YZnAsO in R-3m by r2SCAN0 → theoretical electronic band gap 2.3 eV; vs measured: YZnAsO (P4/nmm): band gap = 1.9 eV (optical)
MgCdHgSe3 in P-4m2 by HSE06 → theoretical minimum direct band gap 1.405 eV
Tl3In2Cl2Br3 in #8 by PBEsol → mean electronic dielectric constant ε_∞ 5.724, long-wavelength refractive index n_∞ averaged over polarisation directions 2.393
Ca2CoO3 in P-3m1 by LDA → D(E) averaged from about 0.2 eV below to about 0.2 eV above E_F 0.797 states/eV per atom, spin polarization ratio near the Fermi energy -100 %, largest local magnetic moment (spin contribution) 2.495 Bohr magnetons
AsFCl2 in #8 by rVV10 → frequency of the lowest Γ-point optical mode (negative values denote imaginary frequencies) 63.83 cm^-1
Ba4Ag in #221 by r²SCAN → D(E) averaged from about 0.2 eV below to about 0.2 eV above E_F 0.960 states/eV per atom, ħω_p (directional average) 1.927 eV, mean ρ_0 × λ over crystal directions 51.65 10⁻¹⁶ Ω m²
CsKAg2O4 in C2 by SCAN+rVV10 → V/N 22 A^3/atom
Pt2AgAu5 in #139 by HSE06 → frequency of the lowest Γ-point optical mode (negative values denote imaginary frequencies) 57.83 cm^-1